SrVF6 (space group R-3m) (on the lattice of BaVF6) was studied in HSE, where its maximum atom-resolved spin moment equals 0.843 Bohr magnetons.
Within PBEsol+U, the indium manganese gallium fluoride InMnGaF6 (space group P312) (+3% biaxial strain in the (0001) plane) is found to have a maximum atom-resolved spin moment of 4.691 Bohr magnetons.
Within GGA-PBEsol, the copper tin fluoride CuSnF6 (space group P-1) is found to have a maximum atom-resolved spin moment of 0.753 Bohr magnetons.
VK2Br3F (space group Immm) (on the lattice of K2VCl3F) was studied in optB88-vdW, where its maximum atom-resolved spin moment equals 2.593 Bohr magnetons.
corundum-type V2O3 (space group R-3c) (-2.4% biaxial strain in the (10-10) plane) was studied in HSEsol, where its maximum atom-resolved spin moment equals 1.629 Bohr magnetons, its strain energy equals 12.33 meV atom⁻¹ and its average in-plane stress (tensile positive) equals -8.257 GPa. When unstrained V2O3 (R-3c) is measured, the ordered moment is 1.2 μB (for V).
Within HSE03, BaIrSiO6 (space group P312) (-2% uniaxial strain along [11-20]) is found to have a maximum atom-resolved spin moment of 1.345 Bohr magnetons, a strain energy of 2.963 meV atom⁻¹ and a uniaxial tensile stress (negative in compression) of -3.380 GPa.
GdRbS2 (space group R-3m) was studied in B1WC, where its maximum atom-resolved spin moment equals 6.847 Bohr magnetons.
Within PBEsol+U, the strontium copper oxide SrCu3O4 (space group Cmmm) (-1.5% uniaxial strain along [010], other dimensions held) (remark: doubtful) is found to have a maximum atom-resolved spin moment of 0.582 Bohr magnetons.
Within r2SCAN+rVV10, the platinum nickel oxide PtNi3O6 (space group R3) (+3% biaxial strain in the (0001) plane) is found to have a maximum atom-resolved spin moment of 1.611 Bohr magnetons, a strain energy of 18.71 meV atom⁻¹ and an average in-plane stress (tensile positive) of 10.26 GPa.
Within r²SCAN, Mn2SnSe4 (space group Cmmm) is found to have a maximum atom-resolved spin moment of 4.462 Bohr magnetons.
MoHgInF6 (space group P312) (on the lattice of MoZnInF6) was studied in HSE, where its maximum atom-resolved spin moment equals 1.977 Bohr magnetons.
Within r²SCAN, MoInO4 (space group Cmmm) (remark: doubtful: differences from other cells or methods may come from unequal k-meshes, smearings or other settings) is found to have a maximum atom-resolved spin moment of 0.625 Bohr magnetons.
La2MnO4 (space group I4/mmm) (at 16 GPa) was studied in HSE12, where its maximum atom-resolved spin moment equals 2.666 Bohr magnetons.
RuCs2Br5Cl (space group I4mm) was studied in HSE, where its maximum atom-resolved spin moment equals 1.556 Bohr magnetons.
Within DFT-LDA, CrTiSi3C5 (space group P3m1) is found to have a maximum atom-resolved spin moment of 1.759 Bohr magnetons.
FeAuF6 (space group R-3) (+1.6% biaxial strain in the (10-10) plane, other dimensions held) was studied in BLYP, where its maximum atom-resolved spin moment equals 3.754 Bohr magnetons.
VCsSSe2 (space group P-1) was studied in vdW-DF2, where its maximum atom-resolved spin moment equals 0.974 Bohr magnetons.
the magnesium vanadium oxide MgVO3 (space group Cmcm) (-1% uniaxial strain along [001]) was studied in AM05, where its maximum atom-resolved spin moment equals 0.977 Bohr magnetons.
Within r²SCAN, MnSiO3 (space group R-3) (-0.8% biaxial strain in the (0001) plane) is found to have a maximum atom-resolved spin moment of 4.243 Bohr magnetons, a strain energy of 1.822 meV atom⁻¹ and an average in-plane stress (tensile positive) of -3.903 GPa.
Nd2PSb (space group P4/mmm) was studied in HSE06+SOC (remark: not the ground state), where its maximum atom-resolved spin moment equals 2.806 Bohr magnetons and its largest orbital moment magnitude on any atom equals 2.617 Bohr magnetons.
RuBr3 (space group C2/m) was studied in r2SCAN+rVV10, where its maximum atom-resolved spin moment equals 0.790 Bohr magnetons. Experiment gives RuBr3 (BiI3-type honeycomb, R-3) an ordered moment of 0.74 μB (for Ru, 3 K, neutron powder diffraction).
Within r²SCAN, NiC2N2SeS (space group Cm) (+3% uniaxial strain along [010]) is found to have a maximum atom-resolved spin moment of 1.469 Bohr magnetons.
Within MS1, the strontium ruthenium aluminum oxide Sr2RuAlO6 (space group Fm-3m) (+0.5% biaxial strain in the (001) plane) (remark: not the ground state) is found to have a maximum atom-resolved spin moment of 1.941 Bohr magnetons, a strain energy of 0.461 meV atom⁻¹ and an average in-plane stress (tensile positive) of 1.559 GPa.
Within GGA-PBEsol, the silver ruthenium bromide Ag2RuBr6 (space group R-3) is found to have a maximum atom-resolved spin moment of 1.117 Bohr magnetons.
Within r²SCAN, MnPb2TeO6 (space group Fm-3m) (remark: not the ground state) is found to have a maximum atom-resolved spin moment of 4.310 Bohr magnetons.
Within r2SCAN+rVV10, Ni2GeO4 (space group Fd-3m) (-2% biaxial strain in the (001) plane) is found to have a maximum atom-resolved spin moment of 1.669 Bohr magnetons, a strain energy of 8.509 meV atom⁻¹ and an average in-plane stress (tensile positive) of -7.117 GPa. As measured, unstrained Ni2GeO4 (cubic, Fd-3m) has an ordered moment of 2.2 μB (for Ni, 4.2 K).
Within r²SCAN, ilmenite-type NiMnO3 (-3% biaxial strain in the (0001) plane) is found to have a maximum atom-resolved spin moment of 2.478 Bohr magnetons, a strain energy of 22.36 meV atom⁻¹ and an average in-plane stress (tensile positive) of -13.16 GPa. Experimentally, unstrained NiMnO3 (R-3) has an ordered moment of 2.2 μB (for Mn, neutron diffraction).
Within WC, the palladium nickel fluoride PdNiF6 (space group R-3) (+1.5% shear strain between [0001] and [11-20]) is found to have a maximum atom-resolved spin moment of 1.563 Bohr magnetons, a strain energy of 0.474 meV atom⁻¹ and a shearing stress of 0.897 GPa.
MnPd2PtO6 (space group Cmmm) (-0.75% biaxial strain in the (001) plane) was studied in HSE, where its maximum atom-resolved spin moment equals 4.439 Bohr magnetons, its strain energy equals 1.683 meV atom⁻¹ and its average in-plane stress (tensile positive) equals -3.274 GPa.
Pd4CuIn (space group P3m1) was studied in MS1 (remark: doubtful: a missing or small moment may come from starting with too little spin, or none), where its maximum atom-resolved spin moment equals 0.001 Bohr magnetons.
the calcium vanadium oxide Ca2VO3 (space group Immm) was studied in BLYP, where its maximum atom-resolved spin moment equals 2.398 Bohr magnetons.
Within GGA-PBEsol, the molybdenum gallium oxide MoGaO3 (space group P21/m) (remark: not the ground state) is found to have a maximum atom-resolved spin moment of 1.853 Bohr magnetons.